Calculated properties

According to r²SCAN, MgNbCo2 (space group Fm-3m) has a near-Fermi-level density of states (DOS, window half-width ≈ 0.2 eV) of 0.404 states/eV per atom, a mean carrier speed at the Fermi energy of 3.867 10⁵ m/s, a degree of spin polarisation around E_F of 79.15 %, a G_VRH of 87.12 GPa, a Young's modulus (Voigt–Reuss–Hill average) of 220.9 GPa and a C11 of 255.2 GPa.
At the WC level, rhombohedral CoSi2Ti2V (space group R3m) shows a near-Fermi-level density of states (DOS, window half-width ≈ 0.2 eV) of 0.575 states/eV per atom, a degree of spin polarisation around E_F of -2.25 % and a largest atomic spin magnetic moment of 1.132 μB.
According to GGA-PBEsol, Zr3MoC4 (space group I4/mmm) has a C33 of 555.2 GPa, a C44 of 159.3 GPa, a polycrystalline Poisson's ratio ν (Hill average) of 0.216, a longitudinal sound velocity v_l (polycrystalline) of 8.370 km s⁻¹, a transverse acoustic velocity v_T in polycrystalline form of 5.035 km s⁻¹ and a Debye temperature from elastic constants of 725.1 K.
According to SevenNet-l3i5 (machine-learned potential), tetragonal Cd2FN (space group I4_1/amd) has a cell volume per atom of 16 Å3/atom.
At the rev-vdW-DF2 level, trigonal Bi5S4SbTe5 (space group P3m1) (+1% (0001) biaxial strain) shows a strain energy of 1.348 meV atom⁻¹ and a mean in-plane stress σ_∥ (positive = tensile) of 0.722 GPa.
At the TASK level, rhombohedral titanium nitride bromide (space group R-3m) (+1.5% (0001) biaxial strain) (remark: doubtful: the differences between the cells may be largely numerical noise or rounding) shows an electron effective mass m* of 1.30 m_e.
At the GGA-PBEsol level, Rh4GaGe3 (space group R3) shows a crystallographic density D_x of 10.32 g/cm^3, a mean nearest-neighbour distance of 2.483 Å, a cell parameter a of 6.802 Å, a c lattice constant of 8.427 Å and an average nearest-neighbor distance at the 13-coordinate Rh site of 2.762 Å.
According to MACE-MPA-0 (machine-learned potential), rhombohedral GeRu4Si3 (space group R3) (ε_[1-100] = +2.4%, uniaxial) has a strain energy of 6.336 meV atom⁻¹ and a σ_uniaxial (tensile > 0) of 5.985 GPa.
At the LDA level, trigonal HfSTe7Zr3 (space group P3m1) shows a near-Fermi-level density of states (DOS, window half-width ≈ 0.4 eV) of 0.333 states/eV per atom.
In experiments on C24H12 (P21/c), the volume is 9.92 Å³/atom (diffraction). At the HSE06+D3 level, coronene (C24H12) shows a cell volume per atom of 10 Å3/atom.
According to LDA, monoclinic C3H3BrN2O3 (space group P2_1/m) (+0.5% (001) biaxial strain) (remark: doubtful) has an electron effective mass m* of 5.23 m_e.
According to HSE, trigonal AuCuPd2Sn4 (space group P-31m) (remark: doubtful: it includes the strain energy of another functional's geometry) has an E_form of -0.4 eV atom⁻¹.
According to PET-OMat-S (machine-learned potential), orthorhombic AlBiPd6 (space group Amm2) has an E_form of -0.4 eV atom⁻¹.
At the r²SCAN level, orthorhombic Al12FeRu3 (space group Amm2) (-2.25% (001) biaxial strain) shows a cell parameter a of 6.324 Å, a b-axis lattice constant of 8.892 Å, a c lattice constant of 9.217 Å, a crystallographic density D_x of 4.375 g/cm^3, a mean nearest-neighbour distance of 2.387 Å and a smallest first-neighbour distance of aluminum of 2.341 Å.
At the r²SCAN+D3(BJ) level, monoclinic C6H3Cl3 (space group C2/c) (-2.4% (001) biaxial strain, out-of-plane dimension fixed) shows an electron effective mass m* of 3.24 m_e.
According to r²SCAN+D3(BJ), monoclinic SSe5V3 (space group Cm) (keeping the Mo3SSe5 lattice) has a magnetic moment per atom of 0.3 μ_B/atom.
At the r²SCAN+D3(BJ) level, C3H9ClSn (space group P21/m) (at 1 GPa) shows a cell volume per atom of 11 Å3/atom.
According to GGA-PBEsol, BaSrRhSi (space group R3m) has an E_form of -0.5 eV atom⁻¹.
According to PET-OMat-S (machine-learned potential), cubic H6NiRb3 (space group Fm-3m) has a cell volume per atom of 17 Å3/atom.
According to r²SCAN, tetragonal MnNa2Se4Si (space group P-4) (+1% (100) biaxial strain) has a magnetic moment per atom of 0.0 μ_B/atom.
According to LDA, a sheet of Ge2SeTe (remark: doubtful) has an ionization energy of 4.3 eV.
According to MACE-MPA-0 (machine-learned potential), Cu5Ge (space group C2/m) has an E_form of 0.0 eV atom⁻¹.
At the GGA-PBEsol level, tetragonal C2Ge2Si3Ta (space group P-4m2) shows an E_form of 0.1 eV atom⁻¹.
At the r²SCAN level, Mg2HgCdSe4 (space group P3) shows an electron effective mass m* of 0.13 m_e.
At the GGA-PBEsol level, Ce2SnO (space group P4/nmm) shows a cell volume per atom of 23 Å3/atom.
According to HSE, hexagonal GaSnTi4 (space group P-6m2) (+1% (0001) biaxial strain) has a theoretical band gap of 0.0 eV.
According to HSE, monoclinic Cr6Hf5Ti3 (space group Pm) has a theoretical band gap of 0.0 eV.
According to RS-DDH, monoclinic C13H10N4Te5 (space group C2) (+1.5% (010) biaxial strain, out-of-plane dimension fixed) has a theoretical direct gap E_g,dir of 2.665 eV.
Measurements on Zn2P2O7 (C2/c) find a formation enthalpy of -600 kcal/mol (single crystal, 298.15 K). At the optB88-vdW level, monoclinic zinc diphosphate (space group P2_1/c) (remark: doubtful: it includes the strain energy of another functional's geometry) shows an E_form of -2.1 eV atom⁻¹.
At the rev-vdW-DF2 level, tetragonal Ni2P2U (space group I4/mmm) (ε_[110] = +2.25%, uniaxial) shows a degree of spin polarisation around E_F of 43.81 % and a largest atomic spin magnetic moment of 1.545 μB.
According to rVV10, C10H16N2O2 (space group P-1) (at 1 GPa) (remark: doubtful: the cell isn't fully relaxed) has a softest optical mode frequency at q = 0 (negative if unstable) of 76.06 1/cm.
At the SevenNet-0 (machine-learned potential) level, trigonal Ag2Al2CaMg (space group P-3m1) (remark: doubtful: it relaxed to a cell whose proportions differ from the given one's by over 8%) shows a G_VRH of 16.50 GPa, a Young's modulus (Voigt–Reuss–Hill average) of 44.51 GPa, a C11 of 102.3 GPa, a C12 of 54.31 GPa, a C13 of 39.67 GPa and a C33 of 41.17 GPa.